Computed values

1. 3R-molybdenum ditelluride (space group R3m, #160): HSE06@PBE calculated E_g 1.11 eV [experimental value: MoTe2 (P63/mmc): band gap 0.85 eV (ionic gate spectroscopy)]
2. Zn4SSeTe2 (space group P3m1): HSE06 calculated minimum vertical band gap 1.469 eV
3. ordered LiTa0.5Nb0.5O3 (space group Pmm2, #25): GGA-PBE (remark: doubtful: it includes the strain energy of another functional's geometry) ΔH_f -2.58 eV/atom
4. MgAg2 (space group Cmcm), at 4 GPa: EAM (force field) lowest Γ-point phonon frequency excluding acoustic modes (imaginary reported as negative) 73.87 cm⁻¹
5. ordered In0.25Ga0.75Sb (space group R3m, #160), under 2 GPa: PET-OMat-S (machine-learned potential) lowest Γ-point phonon frequency excluding acoustic modes (imaginary reported as negative) 27.63 cm⁻¹
6. B2 HfCo: GGA-PBE volume 15.7 A^3/atom [experimental value: volume 15.84 Å³/atom (diffraction)]
7. titanium orthosilicate (TiSiO4) (space group Cmmm, #65), -0.5% equibiaxial strain in (001): LDA electron effective mass m* 0.82 m0
8. 2H-gallium antimonide: GGA-PBEsol mass density 5.579 g cm⁻³, mean nearest-neighbour (NN) spacing 2.642 Å, a-axis length 4.306 Å, c-axis lattice parameter 7.098 Å, ⟨d_NN⟩ (Sb site, 4-fold coordination) 2.645 Å [experimental value: GaSb (F-43m): density 5.6137 g/cm³ (single crystal, 298 K)]
9. LiBiTi2O6 (space group P4/mmm): SevenNet-0 (machine-learned potential) volume 11.8 A^3/atom
10. monoclinic indium monoselenide: HSE06@PBE calculated E_g 1.55 eV [experimental value: InSe (γ): band gap 1.25 eV (direct, bulk)]
11. GeSi2O6 (space group C2, #5), +1.5% (010) biaxial strain, out-of-plane dimension fixed: HSE06@PBE calculated minimum vertical band gap 6.394 eV
12. Sr3AsSb (space group Pm-3m, #221): BLYP (remark: doubtful: the gap is so narrow that the bands may be crossed or inverted) calculated E_g 0.13 eV